Formula	Space group	Case	measured	Method	Remark	Result
cubic SrHfO3	Pm-3m	-	band gap = 6.1 eV (cubic perovskite)	DFT (LDA)	-	theoretical band-gap energy 3.63 eV
Rb2PtC2	P-3m1	-	-	HSE06@PBE	-	theoretical band-gap energy 1.99 eV
L12 Ni3Fe	Pm-3m	-	volume = 11.14 Å³/atom (diffraction)	MACE-MPA-0 (machine-learned potential)	-	V/N 11.2 Å³ per atom
gallium sesquioxide	Pbcn, orthorhombic	-	Ga2O3 (C2/m): volume = 10.44 Å³/atom (273 K, diffraction)	PET-OMat-S+D3(BJ) (machine-learned potential)	-	V/N 9.7 Å³ per atom
Mg2Pb	Fm-3m	-1.5% uniaxial strain along [001]	unstrained Mg2Pb (antifluorite, Fm-3m): density = 5.1 g/cm³	DFT-PBEsol	-	mass density 5.367 g/cc; average nearest-neighbor distance 2.951 Å; shortest Mg–neighbor distance in the first coordination shell 2.951 Å; largest Mg–ligand distance in the first coordination shell 2.951 Å; mean strain normal to the load axis 0.458 %
MgCdCu₂O₄	Pm, monoclinic	Pm-type order, 46% pairs of dissimilar atoms	-	DFT-PBEsol	-	D(E) averaged from about 0.4 eV below to about 0.4 eV above EF 0.558 states/eV per atom; near-EF spin polarization -23.22 %; largest on-site spin moment 0.367 μB
LiLaPbP2	Pmmm	-	-	DFT-PBEsol	-	D(E) averaged from about 0.2 eV below to about 0.2 eV above EF 0.299 states/eV per atom
MgCd₂SnO₄	P3m1, trigonal	-	-	MACE-MPA-0 (machine-learned potential)	without LO-TO splitting	ω_max(Γ) 513 cm^-1
Rh₅B₄	P6₃/mmc, hexagonal	ε_[112̄0] = -1.5%, uniaxial	unstrained Rh5B4 (P63/mmc): volume = 10.72 Å³/atom (diffraction)	DFT-r2SCAN	-	V/N 10.8 Å³ per atom
Sn₃In₂O₆	I4/mmm, tetragonal	-	-	DFT-PBEsol	-	V/N 15.4 Å³ per atom
ordered GaAs₀.₈Sb₀.₂	R3m, rhombohedral	-	-	GFN1-xTB (tight binding)	-	V/N 25.1 Å³ per atom
beta-MnO2	P42/mnm	-1% biaxial strain in the (001) plane	unstrained MnO2 (β, P42/mnm): band gap = 0.26 eV	LDA+U	-	theoretical band-gap energy 0.36 eV